Zr6GeBi2 [P-62c, hexagonal] was studied in MACE-MPA-0 (machine-learned potential), where its incompressibility equals 105 GPa.
LiLuO2 [I41/amd] (+0.75% biaxial strain in the (110) plane) was studied in TASK, where its electron effective mass equals 0.48 m_e.
Within DFT (r2SCAN), Ti4SrBa5O14 [Amm2, orthorhombic] (uniaxial [001] strain of +1%) is found to have a longest Sr bond length in the first coordination shell of 2.855 angstrom and a mean transverse strain ε_trans of -0.220 %.
WC-type TaC was studied in DFT (r2SCAN), where its volume equals 11.5 Å3/atom. As measured, TaC (Fm-3m) has a volume of 11.04 Å³/atom (diffraction).